Al₆MnZn₂ (space group P6̄2c) / HSE06 / theoretical band gap: 0.00 eV
CrSe₄Te₂W₂ (space group P3m1) / r2SCAN+rVV10 / theoretical band gap: 0.71 eV
scheelite lutetium orthovanadate, uniaxial [110] strain of +1% / HSE06 / theoretical band gap: 4.09 eV [measured: unstrained LuVO4 (I41/amd): band gap = 3.76 eV (optical absorption)]
S₅SeSn₂W (space group P3m1) / HSE06 / theoretical band gap: 0.00 eV
Ge6SSe4Te (space group P3m1) / PBEsol / theoretical band gap: 0.24 eV
AsGa₈N₂P₃Sb₂ (space group C2) / GW (G₀W₀@HSE06) / theoretical band gap: 1.77 eV
C₄H₄GaI₃N₂ (space group P1̄), ε_biax = -1.2% in the (010) plane / HISS+SOC / theoretical band gap: 3.56 eV
Al₄ScTa₂ (space group I4/mmm) / MS-PBEl / theoretical band gap: 0.00 eV